| crystal | symmetry | case | method | remark | ΔEf [eV/atom] | measured |
|---|---|---|---|---|---|---|
| hexagonal Bi1 Sn1 | P6₃/mmc | - | PET-OMat-S (machine-learned potential) | - | 0.1 | - |
| trigonal ordered SnS₀.₆Se₁.₄ | P3m1 | - | LDA | - | -0.4 | - |
| TaW4GeSi9 | I4mm | - | PET-OMAD-S (machine-learned potential) | - | -0.4 | - |
| MoP | P63/mmc | started as NiAs type | LDA | doubtful: it includes the strain energy of another functional's geometry | -0.7 | - |
| orthorhombic C1 N2 Zr3 | Immm | - | revPBE | doubtful: it includes the strain energy of another functional's geometry | -1.6 | - |
| cubic Cd1 Mg2 Te6 W1 | Fm-3m | - | PET-OMAD-S (machine-learned potential) | - | 0.4 | - |
| Cu4OS | P-43m | - | rSCAN | doubtful: it includes the strain energy of another functional's geometry | -0.3 | - |
| Hg2AsI | R3m | - | PBEsol | - | -0.1 | - |
| InScO3 | P3m1 | - | WC | - | -2.5 | - |
| trigonal C4 Nb5 Ti3 | P3m1 | - | PET-OMat-S (machine-learned potential) | - | -0.5 | - |
| rhombohedral C1 Pb1 Se1 Zr1 | R3m | - | LDA | - | 0.1 | - |
| trigonal Ba1 Pb2 S3 | P-3m1 | - | PBEsol | - | -1.1 | - |
| HfWO5 | Amm2 | - | r2SCAN | doubtful: it includes the strain energy of another functional's geometry | -2.8 | - |
| tetragonal Al1 Au1 Pd6 | P4/mmm | - | SevenNet-0 (machine-learned potential) | - | -0.4 | - |
| Na2NiO2F | P-3m1 | - | PBE+U | - | -1.9 | - |
| trigonal C1 Hg1 S1 Si1 | P3m1 | - | MACE-MPA-0 (machine-learned potential) | doubtful: it relaxed to a cell whose proportions differ from the given one's by over 8% | 0.3 | - |
| LuPb2AsS6 | P4/mmm | - | SevenNet-0 (machine-learned potential) | - | -0.4 | - |
| K6IrCrF12 | R-3m | - | rSCAN | doubtful: it includes the strain energy of another functional's geometry | -2.8 | - |
| tetragonal Al1 La1 O4 Sr1 | I4mm | - | r2SCAN | - | -3.5 | - |
| HfTiO4 | P21/m | - | MACE-MPA-0 (machine-learned potential) | - | -3.4 | HfTiO4 (orthorhombic alpha-PbO2 type, disordered, Pbcn): formation enthalpy -2034 kJ/mol (powder, 298 K, oxide-melt solution calorimetry with tabulated oxide enthalpies) |
| tetragonal O6 Pb2 Sn1 Ti1 | P4mm | - | RPBE | doubtful: it includes the strain energy of another functional's geometry | -1.7 | - |
| orthorhombic Be1 Cd2 Se4 Zn1 | Pmm2 | - | LDA | doubtful: it includes the strain energy of another functional's geometry | -0.6 | - |
| Au2IBr | I41md | - | SevenNet-0+D3(BJ) (machine-learned potential) | - | -0.2 | - |
| rhombohedral ordered Mg₀.₅Zn₀.₅O | R-3m | - | revPBE | doubtful: it includes the strain energy of another functional's geometry | -1.9 | - |